Calculated properties

Calculations on Al4PSb2As [Pmm2] with GGA-PBEsol (remark: without LO-TO splitting) yield a top zone-centre optical mode of 385 cm-1.
Calculations on tetragonal ordered In₀.₂Ga₀.₈N [I4̄m2, tetragonal] with LAK yield a calculated lowest direct bandgap of 1.547 eV. Experiment gives In0.2Ga0.8N (alloy, P63mc) a band gap of 2.66 eV (film, 45 nm, band-edge photoluminescence peak).
With rSCAN, we obtain for SnGe2SiO8 [Pm] (-4.5% uniaxial strain along [010]) an average electron effective mass of 0.31 m₀.
Calculations on orthorhombic perovskite barium metaplumbate (initial space group C2/m) with r²SCAN (remark: doubtful: it includes the strain energy of another functional's geometry) yield a ΔEf of -2.0 eV atom⁻¹.
Calculations on cubic ordered Mg₀.₇₅Cd₀.₂₅O [Pm3̄m, cubic] (+2% (110) biaxial strain, out-of-plane dimension fixed) with WC yield an elastic strain energy of 9.379 meV per atom and a mean in-plane normal stress in the tension-positive convention of 6.615 GPa.
With GGA-PBEsol, we obtain for BaSb2 [P21/m] (-1.5% biaxial strain in the (001) plane) an average volume per atom of 33 Å³ per atom.
With HSE06@PBE, we obtain for rhombohedral antimony trisulfide [R3̄m, rhombohedral] a calculated lowest direct bandgap of 0.558 eV. Experiment gives Sb2S3 (Pnma) a smallest direct gap of 1.72 eV (single crystal, optical absorption).
Calculations on tetragonal NbTa₃HfC₅ [I4mm, tetragonal] with BLYP (remark: doubtful: it includes the strain energy of another functional's geometry) yield a ΔEf of -0.7 eV atom⁻¹.
With SevenNet-l3i5+D3(BJ) (machine-learned potential), we obtain for NaLiAl2O4 [C2/m] (+3.6% shear strain between [001] and [010]) an elastic strain energy of 4.347 meV per atom and a shear component of the stress tensor of 4.389 GPa.
With GGA-PBEsol, we obtain for rhombohedral GaZnPS [R3m, rhombohedral] (-1.5% (0001) biaxial strain, out-of-plane dimension fixed) a static relative permittivity of 11.
Calculations on orthorhombic TiSO₅ [Pnma, orthorhombic] (+1.5% shear deformation between [100] and [001]) with GGA-PBE (remark: doubtful) yield an average electron effective mass of 1.13 m₀.
Calculations on trigonal Ge₂VSbS₅ [P3m1, trigonal] with rVV10 yield a net magnetic moment μ of 0.2 μ_B/atom.
Calculations on In2AlAsBi2 [P3m1] (at 2 GPa) with GGA-PBEsol yield an average volume per atom of 31 Å³ per atom.
Calculations on orthorhombic SbGaPAs [Pmm2, orthorhombic] with GGA-PBEsol yield an average volume per atom of 26 Å³ per atom.
With r²SCAN, we obtain for tetragonal zirconium silicate [I4₁/amd, tetragonal] ([110] axis strained uniaxially by -1.5%) an elastic strain energy of 1.206 meV per atom and a σ_uniaxial (tensile > 0) of -2.345 GPa.
With GGA-PBE, we obtain for trigonal Al₂CuAg [P3̄m1, trigonal] a DOS near EF (about ±0.2 eV) of 0.398 states/eV per atom and an avg. Fermi velocity vF of 9.951 10⁵ m/s.
With LDA, we obtain for trigonal SnAl₂SrO₆ [P3̄m1, trigonal] (remark: doubtful) a direction-averaged hole mass mh (harmonic mean) of 3.930 m₀.
With GGA-PBEsol, we obtain for a 2D slab of MoNbTe₄ (in-plane strain: +1%, biaxial) a DOS near EF (about ±0.2 eV) of 0.748 states/eV per atom, an elastic strain energy of 1.734 meV per atom and an average in-plane stress σ2D (+ tensile, − compressive) of 0.921 N/m.
Calculations on cubic boron arsenide ((001)-plane biaxial strain: -1.6%) with PET-OMat-S (machine-learned potential) yield an average volume per atom of 14 Å³ per atom. As measured, unstrained BAs (F-43m) has a volume of 13.63 Å³/atom (diffraction).
With GGA-PBE, we obtain for monoclinic NiPdSi₂ [P2₁/m, monoclinic] an average volume per atom of 14 Å³ per atom.
With MACE-MPA-0 (machine-learned potential), we obtain for tetragonal SnHfSi₂O₈ [I4̄m2, tetragonal] (remark: without LO-TO splitting) a top zone-centre optical mode of 963 cm-1.
Calculations on h-boron nitride [P6₃/mmc, hexagonal] (+3% (0001) biaxial strain, out-of-plane dimension fixed) with rev-vdW-DF2 (remark: doubtful) yield a direction-averaged hole mass mh (harmonic mean) of 1.070 m₀.
Calculations on L11 CuNi [R3̄m, rhombohedral] (under 1.5 GPa pressure) with PW91 yield a DOS near EF (about ±0.2 eV) of 0.833 states/eV per atom and an avg. Fermi velocity vF of 3.567 10⁵ m/s.
With GGA-PBEsol, we obtain for tetragonal Ga₂InN₃ [I4̄m2, tetragonal] ([001] axis strained uniaxially by -2%) a calculated bandgap of 0.7 eV.
With GGA-PBE, we obtain for tetragonal ordered Nb₀.₅Ta₀.₅C [P4/mmm, tetragonal] an average volume per atom of 11 Å³ per atom.
Calculations on hexagonal CuBa₂S₃ [P6̄, hexagonal] (under 6 GPa pressure) with GGA-PBEsol yield a maximum spin magnetic moment on a single atom of 0.000 μ_B.
Calculations on monoclinic NbTaLu₂O₈ [C2, monoclinic] with LAK yield a calculated lowest direct bandgap of 4.329 eV.
Calculations on rhombohedral AlInZn₃O₆ [R3m, rhombohedral] ([0001] axis strained uniaxially by -1%) with GGA-PBEsol yield a strain averaged over the two transverse directions of 0.325 %.
With PBE0@PBE, we obtain for trigonal Pt₂SnS₃Se₃ [P3m1, trigonal] a calculated bandgap of 1.6 eV.
Calculations on trigonal PbGe₂SnTe₅ [P3m1, trigonal] with rev-vdW-DF2 yield a ΔEf of -0.2 eV atom⁻¹.
Calculations on cubic Sn₃ScAs₄ [Pm3̄m, cubic] with WC yield an average volume per atom of 23 Å³ per atom.
With PBE+D3(BJ), we obtain for Bi4SSeTe4 [C2/m] (at 6 GPa) a lattice parameter along the a axis of 19.02 Å, a cell length b of 4.139 Å, a c-axis length of 7.165 Å, a D_calc of 8.652 g/cm^3, a mean nearest-neighbour distance of 2.955 Å and a shortest S–neighbor distance in the first coordination shell of 2.924 Å.